Crystal	Space group	Case	Method	Remark	Result	experimental value
InAu2AsSe4	P1	-	DFT (PBEsol)	-	a-axis lattice constant 5.499 angstrom; unit-cell edge length b 6.477 angstrom; cell length c 6.827 angstrom; crystal density 7.128 g cm⁻³; average nearest-neighbor distance 2.453 angstrom	-
SiH3I	Pmn2_1	at p = 3 GPa	HSE06+D3	-	volume 15.7 Å^3/atom	SiH3I (P21/c) at ambient pressure: volume = 19.59 Å³/atom (diffraction)
SrYAl3Ga	R3m	-	SevenNet-l3i5 (machine-learned potential)	-	E_form -0.41 eV/atom	-
AgBSe2	Cc	at p = 8 GPa	PET-MAD-S 1.6 (machine-learned potential)	doubtful	volume 17.1 Å^3/atom	-
Ti6N2O	P-31m	-	DFT-LDA	-	E_form -1.77 eV/atom	-
Zn2HgTe3	I212121	-	DFT-LDA	-	E_form -0.21 eV/atom	-
CuAlSnSe4	I-4	-	DFT-LDA	-	softest optical mode frequency at q = 0 (negative if unstable) 67.41 1/cm	-
RbMgTlF4	I4mm	-2.4% biaxial strain in the (001) plane	r2SCAN meta-GGA	-	strain energy 6.740 meV/atom; average of the two in-plane principal stresses (tension taken as positive) -2.890 GPa	-
defect chalcopyrite zinc gallium selenide	-	-	PET-OMAD-S (machine-learned potential)	-	volume 23.5 Å^3/atom	-
Sn4MgS5	R-3m	on the lattice of Pb4MgS5	HISS	doubtful	computed smallest valence-to-conduction band gap at the same k-point 0.499 eV	-
MgPt6Pd	Fm-3m	-	DFT (PBEsol)	-	polycrystalline longitudinal sound velocity 4.383 km/s; transverse elastic wave velocity in the polycrystal 2.095 km/s; Debye temperature derived from elastic moduli 285.0 K	-
ordered Sn0.4Ge0.6S0.2Se0.8	R3m	-	PET-OMat-S (machine-learned potential)	-	E_form -0.30 eV/atom	-
SbNTe	P2_1/c	+1% (001) biaxial strain	rVV10	-	average of the two in-plane principal stresses (tension taken as positive) 0.118 GPa	-
ordered Cd0.4Zn0.6O	Cm	-1.2% axial strain in the [100] direction	HSE06 hybrid DFT	-	computed smallest valence-to-conduction band gap at the same k-point 1.611 eV; strain energy 0.821 meV/atom; axial stress under uniaxial loading (tensile positive) -1.610 GPa	Cd0.4Zn0.6O (alloy, wurtzite, P63mc): optical gap = 2.95 eV (direct, electrodeposited polycrystalline film, optical transmission)
1T-platinum disulfide	-	-3% (10-10) biaxial strain	DFT-LDA	without LO-TO splitting	highest phonon wavenumber at q = 0 (without LO–TO splitting) 355 1/cm	PtS2 (P-3m1): highest zone-centre phonon = 343 cm⁻¹ (film, Raman)
GaAlNP	P3m1	constrained to the GaAlNAs lattice	HSE06 hybrid DFT	-	softest optical mode frequency at q = 0 (negative if unstable) 79.56 1/cm	-
Ta2NbIr	P4/mmm	-	DFT (PBEsol)	-	Debye temperature derived from elastic moduli 311.2 K	-
SnPbSeTe	C2	-	PET-OMat-S (machine-learned potential)	-	energy of mixing ΔE_mix (reference states: Pb2SeTe and Sn2SeTe, both in space group Pmm2) 1.460 meV/atom	-
MnNi5	P-6m2	-	DFT-LDA	-	magnetization M 0.39 Bohr magnetons per atom	-
Ba2LaRuO6	R-3	-	PBEsol+SOC	not the ground state	maximum local spin moment 1.925 μ_B; magnitude of the largest atomic orbital magnetic moment 0.032 μ_B	Ba2LaRuO6 (P-1): ordered moment = 1.96 μB (powder, for Ru, neutron diffraction)
Ni2SnGe3	Pn-3m	-	HSE06 hybrid DFT	doubtful	average DOS within approximately ±0.4 eV of the Fermi level 0.266 states/eV per atom	-
FrAsN2	Fd-3m	-	PET-MAD-S 1.6 (machine-learned potential)	without LO-TO splitting	highest phonon wavenumber at q = 0 (without LO–TO splitting) 992 1/cm	-
fluorite-type PtSn2	-	-	r2SCAN+rVV10	-	E_form -0.46 eV/atom	-
ZnGa2SnN4	I-42m	-	PET-OMat-S (machine-learned potential)	-	compression modulus 146 GPa	-
RhSi2	Fm-3m	-	PET-OMAD-S (machine-learned potential)	-	VRH shear modulus G 35.55 GPa; E_Hill 99.50 GPa; c11 192.0 GPa; c12 151.8 GPa; c44 52.08 GPa; Voigt-Reuss-Hill Poisson ratio ν_VRH 0.400	-
HfWZr2C4	Pmmm	on the lattice of HfWTi2C4	DFT (PBEsol)	-	average DOS within approximately ±0.2 eV of the Fermi level 0.297 states/eV per atom	-
MgGeN2 (magnesium germanium nitride)	R-3m	-	r2SCAN meta-GGA	-	volume 9.4 Å^3/atom	-
GaAl4BP6	Cm	-	r2SCAN meta-GGA	-	volume 18.9 Å^3/atom	-
Y6InBiO2	Fm-3m	-	DFT-LDA	-	E_form -1.65 eV/atom	-
Li3LuSc2Te6	P-31m	-	DFT-LDA	-	E_form -1.24 eV/atom	-
CaMg5Sb4	P-3m1	-	HSEsol	-	computed bandgap energy 0.78 eV	-
TaNbC	Fmmm	-	HISS+SOC	-	softest optical mode frequency at q = 0 (negative if unstable) -101.1 1/cm	-